First-principles data

compound  symmetry  case  theory  average volume per atom [A^3/atom]  measured
C<sub>13</sub>H<sub>10</sub>N<sub>4</sub>O<sub>5</sub>  C2, no. 5  P = 1 GPa  r2SCAN+D3(BJ)  9.0  C13H10N4O5 (C2) at ambient pressure: volume = 9.89 Å³/atom (120 K, diffraction)
LaSn  Pm-3m, no. 221  -  WC  30.2  -
RuSbP  Pmn21  -  PBEsol0  17.1  -
CsBrF6  R-3m  -3% uniaxial strain along [0001]  GGA-PBEsol  19.0  unstrained CsBrF6 (R-3): volume = 17.48 Å³/atom (diffraction)